Computed values

Li<sub>3</sub>CuCl<sub>6</sub> (R3, No. 146) by DFT-r2SCAN -> mean atomic volume 18.8 Å³/atom
Cs2In3I2Br3 (C2/m) by DFT (LDA) -> mean atomic volume 38.6 Å³/atom
CuCoS<sub>2</sub> (P6<sub>3</sub>/mmc, No. 194) by MACE-MPA-0 (machine-learned potential) -> mean atomic volume 16.0 Å³/atom
LuSbO<sub>3</sub> (R3m, No. 160) by DFT-HSE06 -> mean atomic volume 17.0 Å³/atom
Na<sub>2</sub>InAlSe<sub>4</sub> (I-4, No. 82) by PET-OMAD-S+D3(BJ) (machine-learned potential) (remark: doubtful: it relaxed to a cell whose proportions differ from the given one's by over 8%) -> mean atomic volume 25.7 Å³/atom
RbAuF<sub>6</sub> (R-3, No. 148) by DFT-HSE06 -> mean atomic volume 17.0 Å³/atom
Lu3Si5N9O (Pbcm) by DFT-PBEsol -> mean atomic volume 11.5 Å³/atom
strontium aluminum niobate (P4/mmm, No. 123), ε_[001] = -2%, uniaxial by SevenNet-l3i5+D3(BJ) (machine-learned potential) -> mean atomic volume 12.1 Å³/atom
NbRu<sub>5</sub>Al<sub>4</sub> (P4/mmm, No. 123) by DFT (LDA) -> mean atomic volume 13.5 Å³/atom
HfCo<sub>6</sub>Ge<sub>6</sub> (P6/mmm, No. 191), +1.6% (10-10) biaxial strain by PET-MAD-S 1.6 (machine-learned potential) -> mean atomic volume 13.1 Å³/atom
RbUO<sub>3</sub>Cl (P2<sub>1</sub>/m, No. 11) by PET-OMat-S (machine-learned potential) -> mean atomic volume 22.2 Å³/atom; vs lab value: volume = 20.88 Å³/atom (296 K, diffraction)
Zr<sub>4</sub>Ti<sub>2</sub>NbBi (Amm2, No. 38) by DFT-PBEsol -> mean atomic volume 20.4 Å³/atom
MgFe<sub>2</sub>Pd<sub>9</sub> (I4/mmm, No. 139), I4/mmm-type order, 56% pairs of dissimilar atoms by MACE-MPA-0 (machine-learned potential) -> mean atomic volume 15.1 Å³/atom
D022-ordered CrNi<sub>3</sub> by PET-OMat-S (machine-learned potential) -> mean atomic volume 11.0 Å³/atom
VNb<sub>2</sub>MoSi<sub>4</sub> (Pmmm, No. 47), pressurized to 12 GPa by vdW-DF-cx -> mean atomic volume 13.8 Å³/atom
carbon disulfide (P4<sub>2</sub>/mnm, No. 136) by optPBE-vdW -> mean atomic volume 28.2 Å³/atom
CoRuNi<sub>2</sub>Si<sub>4</sub> (P4mm, No. 99) by GFN1-xTB (tight binding) -> mean atomic volume 13.0 Å³/atom
MoTi<sub>2</sub>Se<sub>3</sub>Te<sub>3</sub> (P3m1, No. 156) by r2SCAN+rVV10 -> mean atomic volume 24.2 Å³/atom
U<sub>2</sub>IrC<sub>2</sub> (I4/mmm, No. 139) by DFT-PBEsol -> mean atomic volume 14.5 Å³/atom; vs lab value: volume = 15.12 Å³/atom (diffraction)
La<sub>3</sub>Sb<sub>2</sub>Te (P-3m1, No. 164) by DFT-PBEsol -> mean atomic volume 33.3 Å³/atom
CdZn<sub>6</sub>Se<sub>7</sub> (R3m, No. 160), -0.75% (0001) biaxial strain by PET-OMat-S (machine-learned potential) -> mean atomic volume 24.2 Å³/atom
TiZrS<sub>2</sub>Se<sub>2</sub> (P-3m1, No. 164) by r2SCAN+D3(BJ) -> mean atomic volume 22.3 Å³/atom
SnGe<sub>5</sub>Pb<sub>2</sub> (Pmm2, No. 25), ε_[001] = -2.25%, uniaxial by MACE-MPA-0 (machine-learned potential) -> mean atomic volume 28.9 Å³/atom
NiPt<sub>3</sub>Si<sub>8</sub> (Pm-3m, No. 221), +2.4% (110) biaxial strain by SCAN+rVV10 -> mean atomic volume 15.3 Å³/atom
scandium(III) selenide (Pnma, No. 62) by rev-vdW-DF2 -> mean atomic volume 20.9 Å³/atom
SnBrI (Pnma) by r2SCAN+rVV10 -> mean atomic volume 34.2 Å³/atom
Hf2TaNiSi4 (Pmm2) by DFT-r2SCAN -> mean atomic volume 15.5 Å³/atom
K2BaSiSe4 (I-42m) by SG4 -> mean atomic volume 32.9 Å³/atom
β-acetonitrile (C<sub>2</sub>H<sub>3</sub>N) by HSE06+D3 -> mean atomic volume 10.1 Å³/atom; vs lab value: volume = 10.74 Å³/atom (206 K, diffraction)
IrSn<sub>2</sub> (Fm-3m, No. 225), -1.5% (110) biaxial strain by DFT-r2SCAN -> mean atomic volume 21.3 Å³/atom; vs lab value: unstrained IrSn2 (Fm-3m): volume = 21.22 Å³/atom (diffraction)
potassium cyanamide (I4/mmm, No. 139) by DFT-PBEsol -> mean atomic volume 23.7 Å³/atom
CoSn (Pm-3m, No. 221) by DFT (LDA) -> mean atomic volume 14.6 Å³/atom